DFT results

DFT (r2SCAN) run on LaGaO2 (space group C2/m, #12) finished: average volume per atom = 17.8 Å3/atom
r2SCAN+U run on SrCr2O4 (space group Pmmn) finished: average volume per atom = 12.6 Å3/atom; vs experimental value: volume 12.51 Å³/atom (diffraction)